First-principles data

InGaZnO4 (space group R3m, #160) by PBE0+D4 -> theoretical minimum direct band gap 3.482 eV; vs experiment: InGaZnO4 (R-3m): band gap = 3.27 eV (powder, optical gap)
PbSi2Ge3 (space group P3m1, #156), +0.75% biaxial strain in the (0001) plane ({111} of the parent cubic lattice) by r2SCAN -> electronic DOS in a window of about ±0.4 eV centered on the Fermi energy 0.121 states/eV per atom
Co2HfSi2 (space group I4/mmm) by r2SCAN -> electronic DOS in a window of about ±0.2 eV centered on the Fermi energy 0.440 states/eV per atom
α-cristobalite-like CO2, (001) facet, 4.2 Å thick by r2SCAN -> surface energy σ -0.6 J/m^2
MgO, (110) slab, film thickness ~8 Å by LDA -> ionisation energy 5.8 eV
Ga4AlAs5 (space group I-4, #82) by PET-OMat-S (machine-learned potential) -> lowest optical-branch frequency at the BZ center (negative for an imaginary mode) 85.45 1/cm
WMo3Te8 (space group Imm2, #44), v_Te× (site 3 of 4), 24-atom simulation cell, with respect to the elemental phases by optB88-vdW (remark: doubtful: it includes the strain energy of another functional's geometry) -> E_f 2.8 eV
Al5In3P3As2Sb3 (space group Pm, #6) by PET-OMAD-S (machine-learned potential) -> longitudinal sound speed in the polycrystalline material 4.691 km s⁻¹, vt (polycrystal) 2.532 km s⁻¹, Debye temperature derived from elastic moduli 284.6 K
Sc3In2N5 (space group Immm, #71), (010) facet, 9.1 Å thick by PBEsol -> electron affinity χ 2.8 eV
Hf3ZrN4 (space group Pm-3m) by r2SCAN -> electronic DOS in a window of about ±0.4 eV centered on the Fermi energy 0.293 states/eV per atom
zinc-blende BP, (110) facet, 11.2 Å thick by PET-OMat-S (machine-learned potential) -> surface energy σ 1.9 J/m^2
YTaO4 (space group P2_1, #4), (001) facet, 15.9 Å thick by PBEsol -> mean NN distance 2.026 Å, separation of the film's two opposite outermost atomic planes 14.91 Å, minimum distance between any two atoms 1.958 Å